First-principles data

With DFT-r2SCAN, we obtain for a neutral Sc vacancy in MgScCo4B4 (space group P4/mmm) (40-atom cell) a mean outward NN displacement Δr around the defect of -0.018 Å and a maximum change in position of a host atom of 0.064 Å.

With DFT-HSE06, we obtain for substitutional Sb on the Si site (SbSi) in andalusite (Al2SiO5) (substituted fraction x = 1/4) a substitution energy of 7.7 eV.

With DD-RSH-CAM, we obtain for a neutral Te-on-S antisite defect (TeS) in trigonal Pb6S2Se3Te (space group P-3m1) (simulation box of 48 atoms) a calculated width of the largest electronic gap close to E_F of 0.574 eV and a calculated ε(lowest unoccupied) − ε(highest occupied) of 0.574 eV.

With DFT-r2SCAN, we obtain for a neutral vacant Hf site (VHf) in cubic Mn2NbHf (space group Fm-3m) (simulation box of 32 atoms) a mean density of states in a window of roughly ±0.4 eV centred on E_F of 0.726 states/eV per atom, a spin polarization ratio near the Fermi energy of -48.68 %, a total spin magnetic moment of the cell of 10.11 Bohr magnetons and a maximum local spin moment of 1.845 Bohr magnetons.

Calculations on a (010)-oriented surface of orthorhombic Zn5Pt6Zr (space group Cmmm) (thickness t = 18.0 Å) with HISS (remark: doubtful: it includes the strain energy of another functional's geometry) yield a surface energy σ of 1.8 J/m².

With DFT-HSE06, we obtain for a (100)-oriented surface of orthorhombic WTi5Ge2Si2 (space group Cmmm) (thickness t = 3.5 Å) (remark: doubtful: it includes the strain energy of another functional's geometry) a surface energy σ of 1.9 J/m².

With PET-OMAD-S (machine-learned potential), we obtain for hexagonal Al3PdCa2 (space group P6_3/mmc) a bulk modulus K of 67 GPa.

Calculations on orthorhombic CuPd2Y (space group Fmmm) with DFT (LDA) yield a mean density of states in a window of roughly ±0.4 eV centred on E_F of 0.304 states/eV per atom.

Calculations on AgGa4Al3 (space group C2/m) with r2SCAN+SOC yield a calculated energy band gap of 0.0 eV.

Calculations on a neutral vacant P site (VP) (site 5 of 5) in orthorhombic Al2In5N2P5 (space group Imm2) (28-atom cell, μ_i = μ_i(pure element)) with DFT-r2SCAN yield an E_f of 2.3 eV.

Calculations on the (100) surface of KMoPO5Cl (space group P4/nmm) (12.9 Å film) with r2SCAN+rVV10 yield an EA of 4.7 eV.

With MACE-MPA-0 (machine-learned potential), we obtain for tetragonal PtCo (space group P4/nmm) a volume of 14 Å3/atom. Experiment gives PtCo (P4/mmm) a volume of 13.34 Å³/atom (diffraction).

Calculations on substitutional O on the C site (OC) (next to 6 Zr) in trigonal ZrTaCSn (space group P-3m1) (substituted fraction x = 1/8) with HISS yield a mean density of states in a window of roughly ±0.4 eV centred on E_F of 0.311 states/eV per atom.

Calculations on Fe substituting for Ni in NiB2SiO6 (space group R-3) (1 in 7) with DFT-r2SCAN (remark: doubtful: the run may have ended in a false, metastable or unconverged electronic or spin state) yield a substitution energy of 0.2 eV.

Calculations on monoclinic Au4PdSc (space group C2/m) with r2SCAN+D3(BJ)-ATM yield a calculated energy band gap of 0.0 eV.

Calculations on CaLaInSn (space group F-43m) with DFT-HSE06 yield a mean density of states in a window of roughly ±0.4 eV centred on E_F of 0.535 states/eV per atom.